Calculated properties

Calculations on ScInN2 [P4/mmm] (at 4.5 GPa) with PBE yield a length of lattice vector a of 3.230 Å, a lattice parameter c of 4.618 Å, a calculated density of 6.471 g/cm³, an average nearest-neighbor distance of 2.284 Å, a shortest bond length from In to its first coordination sphere of 2.284 Å and a longest In–neighbour distance in the first coordination sphere of 2.309 Å.

Calculations on rutile VO2 [P42/mnm] with PBEsol (remark: doubtful) yield a largest atomic spin magnetic moment of 0.795 μB.

Calculations on Nb2AsP [Imm2, no. 44] (-2.25% biaxial strain in the (001) plane) with PBEsol yield an atomic volume of 16.3 Å³ per atom.

With HSE03, we obtain for Ga2InB2P5 [I-4m2, no. 119] a theoretical lowest direct band-gap energy E_dir of 0.999 eV.

With PBE, we obtain for gamma-KNO3 (+2% uniaxial strain along [1-100]) an atomic volume of 16.7 Å³ per atom. In experiments on unstrained KNO3 (R3m), the volume is 15.53 Å³/atom (298 K, diffraction).

With PBEsol, we obtain for an atomically thin sheet of Sc2Ge2S5 a CBM depth below vacuum of 5.09 eV.

Calculations on AuCu3-type Ga3Lu (+1.5% uniaxial strain along [111]) with PET-OMat-S (machine-learned potential) yield an atomic volume of 19.0 Å³ per atom. In the lab, unstrained Ga3Lu (Pm-3m) shows a volume of 18.11 Å³/atom (diffraction).

Calculations on rock-salt TiC [Fm-3m, no. 225] with PBEsol yield a length of lattice vector a of 4.295 Å, a calculated density of 5.021 g/cm³ and an average nearest-neighbor distance of 2.147 Å. In the lab, TiC (Fm-3m) shows a = 4.327 Å (NaCl type, 298 K) and a density of 4.93 g/cm³ (face-centred cubic, 298 K).

With PBE, we obtain for NbRuSr2O6 [C2/m, no. 12] a net magnetization of 0.10 μB/atom.

With revTPSS, we obtain for HfGeTiSiO8 [I-4m2, no. 119] (at 10 GPa) a direction-averaged hole mass mh (harmonic mean) of 7.266 m_0.

Calculations on Sn3Ge3Se3TeS2 [Amm2, no. 38] (at 1 GPa) with CHGNet 0.3.0 (machine-learned potential) (remark: doubtful: it relaxed to a cell whose proportions differ from the given one's by over 8%) yield an atomic volume of 25.6 Å³ per atom.

With PBE, we obtain for In8SeSTe6 [Cmm2, no. 35] (+3% uniaxial strain along [001], other dimensions held) an E(ε) − E(0) of 2.659 meV per atom and a uniaxial stress (tension positive) of 0.852 GPa.

With r2SCAN, we obtain for CaCO3 [Pnma, no. 62] (+1.6% biaxial strain in the (001) plane, other dimensions held) an average nearest-neighbor distance of 1.512 Å, a shortest bond length from C to its first coordination sphere of 1.285 Å and a longest C–neighbour distance in the first coordination sphere of 1.298 Å.

Calculations on an atomically thin sheet of Pt3SSe5 (on the lattice of Sn3SSe5) with HSE06 (remark: doubtful) yield a CBM depth below vacuum of 4.57 eV.

Calculations on WS2 [Pa-3, no. 205] (at 1 GPa) with LDA (remark: doubtful: it includes the strain energy of another functional's geometry) yield an enthalpy relative to the trigonal prismatic 2H phase of 649.8 meV per atom.

Calculations on BePbSSe [P3m1] with PBEsol yield an atomic volume of 23.8 Å³ per atom.

Calculations on MoNbS4 [P-6m2, no. 187] (+2% biaxial strain in the (0001) plane) with LDA yield a total density of states (TDOS) at EF of 0.452 states/eV per atom, an E(ε) − E(0) of 11.34 meV per atom and a mean in-plane normal stress in the tension-positive convention of 5.108 GPa.

With PBEsol, we obtain for TiZr2HfO8 [Cm, no. 8] a formation energy per atom of -3.44 eV per atom.

With r2SCAN, we obtain for AlSc2N3 [P-3m1, no. 164] (-1.6% uniaxial strain along [0001]) a theoretical lowest direct band-gap energy E_dir of 2.229 eV.

With PBE, we obtain for AuNbSr2O6 [Fm-3m, no. 225] a formation energy per atom of -2.08 eV per atom.

Calculations on In2AlN3 [Cmc21] (-3% uniaxial strain along [010], other dimensions held) with PBEsol yield an E(ε) − E(0) of 10.85 meV per atom and a uniaxial stress (tension positive) of -8.101 GPa.

With PBE, we obtain for ZrHfSr2O6 [Fm-3m, no. 225] an average electron effective mass of 0.50 m_0.

Calculations on V2H [I41/amd] (-1% biaxial strain in the (100) plane) with PET-MAD-S 1.6 (machine-learned potential) yield an E(ε) − E(0) of 2.075 meV per atom and a mean in-plane normal stress in the tension-positive convention of -3.502 GPa.

Calculations on SnGeO2 [P4/nmm, no. 129] with rev-vdW-DF2 yield an average electron effective mass of 0.29 m_0.

With PBE, we obtain for rhombohedral BiFeO3 [R3c] (at 2.5 GPa) a net magnetization of 0.00 μB/atom. As measured, BiFeO3 (perovskite) has a saturation moment per atom of 0.01 μB (in a saturating field, 5 K, weak ferromagnetism of canted antiferromagnet, epitaxial film, SQUID magnetometry).

With MACE-MPA-0+D3(BJ) (machine-learned potential), we obtain for Ti2SrBaO6 [R3m, no. 160] an atomic volume of 12.6 Å³ per atom.

Calculations on Ni2Pt3MnPd2 [Cmmm, no. 65] with PET-OMat-S (machine-learned potential) yield an atomic volume of 14.2 Å³ per atom.

Calculations on TiSnPb2S6 [Pmm2, no. 25] with LDA yield a near-Fermi-level density of states (DOS, window half-width ≈ 0.2 eV) of 0.129 states/eV per atom.

Calculations on an atomically thin sheet of TiSe2 with PBEsol yield a near-Fermi-level density of states (DOS, window half-width ≈ 0.2 eV) of 0.307 states/eV per atom and a mean 2D Young's modulus of 61.46 N/m.

With PBE, we obtain for SnCO4 [I-4] a total (electronic + ionic) dielectric constant of 7.6.

Calculations on fct PtCo (spins ferromagnetic) with rSCAN yield a near-Fermi-level density of states (DOS, window half-width ≈ 0.4 eV) of 0.868 states/eV per atom, a spin polarisation in the vicinity of the Fermi level of -68.99 % and a largest atomic spin magnetic moment of 2.242 μB. In experiments on PtCo (P4/mmm), the ordered moment is 1.7 μB (for Co, on a powder).

With Stillinger-Weber (force field), we obtain for cubic GaN (+1% biaxial strain in the (110) plane) an E(ε) − E(0) of 2.790 meV per atom and a mean in-plane normal stress in the tension-positive convention of 3.868 GPa.